DFT results

compound  symmetry  system  lab value  theory  remark  result
titania (TiO2)  P3_221, #154  -  TiO2 (P42/mnm): shear modulus = 111.6 GPa (Hill average of measured elastic constants); TiO2 (phase not stated): Young's modulus = 285 GPa (ceramic)  PBE  -  VRH shear modulus G 14.80 GPa; Hill-averaged Young's modulus 41.64 GPa; single-crystal elastic constant C11 96.68 GPa; single-crystal elastic constant C12 56.71 GPa; single-crystal elastic constant C13 65.61 GPa
niobium metal (Nb)  -  -  shear modulus = 37 GPa, Young's modulus = 103 GPa (wire), C11 = 246 GPa (cubic, single crystal, 298 K), C12 = 134.5 GPa (bcc, single crystal, 300 K, adiabatic), C44 = 28.7 GPa (bcc, single crystal, adiabatic), Poisson's ratio = 0.39 (298 K)  GFN1-xTB (tight binding)  -  VRH shear modulus G 33.68 GPa; Hill-averaged Young's modulus 90.97 GPa; single-crystal elastic constant C11 142.0 GPa; single-crystal elastic constant C12 80.96 GPa; single-crystal elastic constant C44 35.96 GPa; Hill-averaged Poisson ratio 0.350
silicon (Si)  -  -  shear modulus = 68.9 GPa, Young's modulus = 161 GPa (polycrystal, approximate value), C11 = 166 GPa (diamond, single crystal, pure), C12 = 64 GPa (cubic, single crystal, 298 K), C44 = 79.62 GPa (cubic, single crystal, 298 K)  LDA  -  VRH shear modulus G 63.68 GPa; Hill-averaged Young's modulus 156.0 GPa; single-crystal elastic constant C11 160.2 GPa; single-crystal elastic constant C12 61.40 GPa; single-crystal elastic constant C44 75.49 GPa
GaAl2Sb2As  P3m1, #156  -  -  PET-OMat-S (machine-learned potential)  -  VRH shear modulus G 29.64 GPa; Hill-averaged Young's modulus 74.35 GPa; single-crystal elastic constant C11 93.24 GPa; single-crystal elastic constant C12 31.27 GPa; single-crystal elastic constant C13 24.69 GPa; single-crystal elastic constant C33 106.5 GPa
Cu3Au-type TiPt3  -  -  -  MACE-MPA-0 (machine-learned potential)  -  VRH shear modulus G 112.0 GPa; Hill-averaged Young's modulus 292.4 GPa; single-crystal elastic constant C11 370.4 GPa; single-crystal elastic constant C12 190.7 GPa; single-crystal elastic constant C44 129.8 GPa; Hill-averaged Poisson ratio 0.305
Ti2N2O  I4/mmm, #139  -  -  r2SCAN  -  VRH shear modulus G 46.39 GPa; Hill-averaged Young's modulus 128.3 GPa; Hill-averaged Poisson ratio 0.383; isotropic aggregate V_P 8.623 km/s; transverse sound velocity v_t of the polycrystalline aggregate 3.761 km/s
Hf3Si3N8  R3, #146  -  -  PET-OMAD-S (machine-learned potential)  -  VRH shear modulus G 69.78 GPa; Hill-averaged Young's modulus 181.7 GPa; single-crystal elastic constant C11 214.1 GPa; single-crystal elastic constant C12 105.8 GPa; single-crystal elastic constant C13 98.78 GPa; single-crystal elastic constant C33 380.8 GPa
Sc2PbSi  Pmn2_1, #31  -  -  PET-OMat-S (machine-learned potential)  -  VRH shear modulus G 38.98 GPa; Hill-averaged Young's modulus 98.44 GPa; Hill-averaged Poisson ratio 0.263; isotropic aggregate V_P 4.452 km/s; transverse sound velocity v_t of the polycrystalline aggregate 2.525 km/s; Θ_D (elastic) 297.9 K
ordered Ta0.5Nb0.5  Cmmm, #65  on the lattice of TaMo  unstrained Ta0.5Nb0.5 (alloy, Im-3m): Debye temperature = 261 K  SevenNet-l3i5 (machine-learned potential)  -  VRH shear modulus G 30.57 GPa; Hill-averaged Young's modulus 87.89 GPa; Hill-averaged Poisson ratio 0.437; isotropic aggregate V_P 4.529 km/s; transverse sound velocity v_t of the polycrystalline aggregate 1.512 km/s; Θ_D (elastic) 199.2 K
cubic perovskite STO  -  -  shear modulus = 115 GPa, Young's modulus = 285 GPa, C11 = 319 GPa (cubic perovskite, 298 K), C12 = 100.64 GPa (cubic, single crystal, 298 K), C44 = 120.8 GPa (cubic perovskite, single crystal, 295 K, resonant ultrasound spectroscopy)  PBE  -  VRH shear modulus G 110.0 GPa; Hill-averaged Young's modulus 271.1 GPa; single-crystal elastic constant C11 311.6 GPa; single-crystal elastic constant C12 97.69 GPa; single-crystal elastic constant C44 112.0 GPa
cubic lead hafnate  Pm-3m, #221  -  -  MACE-MPA-0 (machine-learned potential)  -  VRH shear modulus G 86.55 GPa; Hill-averaged Young's modulus 222.4 GPa; single-crystal elastic constant C11 318.5 GPa; single-crystal elastic constant C12 99.32 GPa; single-crystal elastic constant C44 73.87 GPa; Hill-averaged Poisson ratio 0.285
cubic perovskite cesium lead tribromide  -  -  C44 = 2.45 GPa (at 420 K, by inelastic neutron scattering, on a single crystal); CsPbBr3 (Pnma): Young's modulus = 15.8 GPa  r2SCAN  -  VRH shear modulus G 9.21 GPa; Hill-averaged Young's modulus 24.14 GPa; single-crystal elastic constant C11 50.12 GPa; single-crystal elastic constant C12 6.77 GPa; single-crystal elastic constant C44 4.75 GPa
carbon (C)  Fd-3m, #227  -  shear modulus = 535 GPa (diamond, Voigt-Reuss-Hill average), Young's modulus = 1140 GPa (diamond, approximate), C44 = 576 GPa (diamond, single crystal, 298 K, adiabatic), transverse speed of sound = 12300 m/s (diamond), Debye temperature = 1860 K (diamond, approximate value)  vdW-DF2  -  VRH shear modulus G 461.5 GPa; Hill-averaged Young's modulus 973.5 GPa; single-crystal elastic constant C44 487.8 GPa; transverse sound velocity v_t of the polycrystalline aggregate 11.88 km/s; Θ_D (elastic) 2108 K
rubidium iodide (RbI)  P6_3/mmc, #194  at 1 GPa, started as P63/mmc  RbI (Fm-3m) at ambient pressure: shear modulus = 5 GPa, Young's modulus = 13 GPa (polycrystal, 298 K)  PBEsol  -  VRH shear modulus G 4.96 GPa; Hill-averaged Young's modulus 13.48 GPa; single-crystal elastic constant C11 17.98 GPa; single-crystal elastic constant C12 14.36 GPa; single-crystal elastic constant C13 13.54 GPa
zinc-blende MgSe  F-43m  -  -  RPBE  -  VRH shear modulus G 19.09 GPa; Hill-averaged Young's modulus 50.33 GPa; single-crystal elastic constant C44 26.58 GPa
W2Zr2S3Se5  P3m1, #156  -  -  GFN1-xTB (tight binding)  doubtful: it relaxed to a cell whose proportions differ from the given one's by over 8%  VRH shear modulus G 22.69 GPa; Hill-averaged Young's modulus 59.56 GPa; single-crystal elastic constant C11 134.2 GPa; single-crystal elastic constant C12 48.47 GPa; single-crystal elastic constant C13 16.16 GPa
InGa2P3  P3m1, #156  -  -  GFN1-xTB (tight binding)  -  VRH shear modulus G 34.85 GPa; Hill-averaged Young's modulus 89.87 GPa; single-crystal elastic constant C11 120.4 GPa; single-crystal elastic constant C12 46.55 GPa; single-crystal elastic constant C13 42.01 GPa; single-crystal elastic constant C33 138.7 GPa
InGa4N3Sb2  Cm  -  -  SevenNet-0 (machine-learned potential)  -  VRH shear modulus G 9.37 GPa; Hill-averaged Young's modulus 23.71 GPa
silver chromium disulfide (AgCrS2)  R3m, #160  -  -  PET-OMat-S (machine-learned potential)  -  VRH shear modulus G 27.99 GPa; Hill-averaged Young's modulus 74.52 GPa; single-crystal elastic constant C11 109.7 GPa; single-crystal elastic constant C12 40.90 GPa; single-crystal elastic constant C13 55.91 GPa; single-crystal elastic constant C33 152.3 GPa
MnFeNi2  Pmmm, #47  -  -  SevenNet-l3i5 (machine-learned potential)  -  VRH shear modulus G 64.31 GPa; Hill-averaged Young's modulus 167.5 GPa
ordered Si0.5Sn0.5  P-6m2, #187  -  -  LDA  -  VRH shear modulus G 35.92 GPa; Hill-averaged Young's modulus 90.82 GPa; single-crystal elastic constant C11 117.6 GPa; single-crystal elastic constant C12 42.14 GPa; single-crystal elastic constant C13 29.64 GPa; single-crystal elastic constant C33 140.2 GPa
wurtzite indium(III) antimonide  -  -  InSb (F-43m): shear modulus = 22.1 GPa (isotropic average of measured elastic constants); InSb (zincblende, F-43m): Young's modulus = 61.9 GPa (isotropic polycrystal average)  RPBE  doubtful  VRH shear modulus G 17.80 GPa; Hill-averaged Young's modulus 45.17 GPa; single-crystal elastic constant C11 58.08 GPa; single-crystal elastic constant C12 23.90 GPa; single-crystal elastic constant C13 15.05 GPa; single-crystal elastic constant C33 68.81 GPa
NaScN2I2  P4/mbm  -  -  PET-OMat-S (machine-learned potential)  -  VRH shear modulus G 11.59 GPa; Hill-averaged Young's modulus 30.49 GPa
BaMg2Sb2  P-3m1  -  -  PBE  -  VRH shear modulus G 24.20 GPa; Hill-averaged Young's modulus 59.41 GPa; single-crystal elastic constant C11 69.48 GPa; single-crystal elastic constant C12 20.75 GPa; single-crystal elastic constant C13 20.28 GPa
MgCd2SeTe2  P3m1  -  -  PET-OMat-S (machine-learned potential)  -  VRH shear modulus G 13.91 GPa; Hill-averaged Young's modulus 37.04 GPa; single-crystal elastic constant C11 58.96 GPa; single-crystal elastic constant C12 27.39 GPa; single-crystal elastic constant C13 23.45 GPa; single-crystal elastic constant C33 62.40 GPa
ordered GaSe0.25S0.75  Pm, #6  -  -  PET-OMat-S (machine-learned potential)  -  VRH shear modulus G 16.28 GPa; Hill-averaged Young's modulus 41.70 GPa; Hill-averaged Poisson ratio 0.280; isotropic aggregate V_P 3.729 km/s; transverse sound velocity v_t of the polycrystalline aggregate 2.060 km/s; Θ_D (elastic) 235.1 K
Fe2CoNi5  Pmmm, #47  -  -  MEAM (force field)  -  VRH shear modulus G 91.93 GPa; Hill-averaged Young's modulus 237.6 GPa
La2ScAlO6  P4/mmm, #123  -  -  CHGNet 0.3.0 (machine-learned potential)  -  VRH shear modulus G 74.39 GPa; Hill-averaged Young's modulus 196.6 GPa; single-crystal elastic constant C11 294.2 GPa; single-crystal elastic constant C12 138.9 GPa; single-crystal elastic constant C13 124.0 GPa; single-crystal elastic constant C33 287.2 GPa
SnGe9  Imm2  -  -  PBE+D3  -  VRH shear modulus G 40.17 GPa; Hill-averaged Young's modulus 96.54 GPa
In5GaN6  P31m, #157  -  -  PET-OMAD-S (machine-learned potential)  -  VRH shear modulus G 57.54 GPa; Hill-averaged Young's modulus 151.4 GPa; single-crystal elastic constant C11 219.0 GPa; single-crystal elastic constant C12 108.7 GPa; single-crystal elastic constant C13 83.51 GPa; single-crystal elastic constant C33 242.7 GPa
ZnAl2O4 spinel  Fd-3m  -  shear modulus = 95.1 GPa (gahnite, Voigt-Reuss-Hill average, Brillouin scattering), Young's modulus = 282 GPa (polycrystal), C11 = 295 GPa (spinel, single crystal, 298 K, Brillouin scattering), C12 = 163 GPa (spinel, single crystal, 298 K, Brillouin scattering), C44 = 139 GPa (spinel, single crystal, 298 K, Brillouin scattering)  SevenNet-0 (machine-learned potential)  -  VRH shear modulus G 89.61 GPa; Hill-averaged Young's modulus 231.7 GPa; single-crystal elastic constant C11 261.1 GPa; single-crystal elastic constant C12 148.7 GPa; single-crystal elastic constant C44 122.5 GPa; Hill-averaged Poisson ratio 0.293
Mo4GaTe8  F-43m  -  -  PET-OMat-S (machine-learned potential)  -  VRH shear modulus G 40.52 GPa; Hill-averaged Young's modulus 99.54 GPa; single-crystal elastic constant C11 111.3 GPa; single-crystal elastic constant C12 35.90 GPa; single-crystal elastic constant C44 42.53 GPa